First-principles data

MoSeTe [P63mc] | PET-OMat-S+D3(BJ) (machine-learned potential) (remark: without LO-TO splitting) | ω_max(Γ) 325 cm^-1
ZrVSe4 [Pc] | MACE-MPA-0 (machine-learned potential) (remark: without LO-TO splitting) | ω_max(Γ) 198 cm^-1
TiVO4 [I-4m2] | SevenNet-l3i5 (machine-learned potential) (remark: without LO-TO splitting) | ω_max(Γ) 489 cm^-1
SrPtZnGa [R3m] | PET-OMat-S (machine-learned potential) (remark: without LO-TO splitting) | ω_max(Γ) 193 cm^-1
TiSiO4 [Cmmm] | LDA (remark: without LO-TO splitting) | ω_max(Γ) 872 cm^-1
ordered In2S2.5Se0.5 [C2] | PBE (remark: without LO-TO splitting) | ω_max(Γ) 310 cm^-1
LaSi2TaO8 [I-4m2] | PBE (remark: without LO-TO splitting) | ω_max(Γ) 1008 cm^-1
TiCoNiSi6 [I4mm] | SevenNet-0 (machine-learned potential) (remark: without LO-TO splitting) | ω_max(Γ) 371 cm^-1
ordered In0.5Ga0.5Se0.5Te0.5 [R3m] | LDA (remark: without LO-TO splitting) | ω_max(Γ) 254 cm^-1
In3Al2PAs4 [R3m] | SevenNet-0 (machine-learned potential) (remark: without LO-TO splitting) | ω_max(Γ) 325 cm^-1
In2TeSe [R3m] | PBE+D3(BJ) (remark: without LO-TO splitting) | ω_max(Γ) 209 cm^-1
ordered Ga0.2Al0.8Sb [R3m] | PBE (remark: without LO-TO splitting) | ω_max(Γ) 317 cm^-1
TiSiC2 [P3m1] | PET-OMAD-S+D3(BJ) (machine-learned potential) (remark: without LO-TO splitting) | ω_max(Γ) 839 cm^-1
ordered RuP0.5As0.5 [Pmn21] | PBEsol (remark: without LO-TO splitting) | ω_max(Γ) 373 cm^-1
Cu2GaBSe4 [I-4] | PBEsol (remark: without LO-TO splitting) | ω_max(Γ) 542 cm^-1
In2CS [P3m1] | PET-MAD-S 1.6+D3(BJ) (machine-learned potential) (remark: without LO-TO splitting) | ω_max(Γ) 557 cm^-1
PtNiGeSi [P4mm] | PBEsol (remark: without LO-TO splitting) | ω_max(Γ) 301 cm^-1
ordered InP0.6Sb0.4 [I-4m2] | PBEsol (remark: without LO-TO splitting) | ω_max(Γ) 299 cm^-1
PbSnSSe [R3m] | PET-OMat-S (machine-learned potential) (remark: without LO-TO splitting) | ω_max(Γ) 179 cm^-1
PtPdNi2Si2 [P3m1] | MACE-MPA-0 (machine-learned potential) (remark: without LO-TO splitting) | ω_max(Γ) 347 cm^-1
PdNiAg2 [Pmmm] | PET-OMat-S (machine-learned potential) (remark: without LO-TO splitting) | ω_max(Γ) 200 cm^-1
Pt3Ni4 [C2/m] | PET-OMat-S (machine-learned potential) (remark: without LO-TO splitting) | ω_max(Γ) 249 cm^-1
LiPbOI [C2/m] | PBE (remark: without LO-TO splitting) | ω_max(Γ) 569 cm^-1
BiSbSe2Te [C2/m] | SevenNet-0+D3(BJ) (machine-learned potential) (remark: without LO-TO splitting) | ω_max(Γ) 174 cm^-1; vs experiment: BiSbSe2Te (alloy, R-3m): highest zone-centre phonon 186.6 cm⁻¹ (5 K, Raman)
In3GaTe2Se2 [Cm] | PET-OMat-S+D3(BJ) (machine-learned potential) (remark: without LO-TO splitting) | ω_max(Γ) 239 cm^-1
Hf2TaC3 [Immm] | PET-OMAD-S (machine-learned potential) (remark: without LO-TO splitting) | ω_max(Γ) 645 cm^-1
Ti3Cu2Al [Pmmn] | EAM (force field) (remark: doubtful: it relaxed to a cell whose proportions differ from the given one's by over 8%; without LO-TO splitting) | ω_max(Γ) 294 cm^-1
MoGeSi [I4mm] | PBEsol (remark: without LO-TO splitting) | ω_max(Γ) 365 cm^-1
FeCu [P4/mmm] | EAM (force field) (remark: without LO-TO splitting) | ω_max(Γ) 267 cm^-1
Ti2MnCo [P4/mmm] | MACE-MPA-0 (machine-learned potential) (remark: without LO-TO splitting) | ω_max(Γ) 318 cm^-1
Ta2W2TiC5 [I4/mmm] | PBEsol (remark: without LO-TO splitting) | ω_max(Γ) 729 cm^-1
ordered Ta0.5Nb0.5N [P-6m2] | PET-OMAD-S (machine-learned potential) (remark: without LO-TO splitting) | ω_max(Γ) 664 cm^-1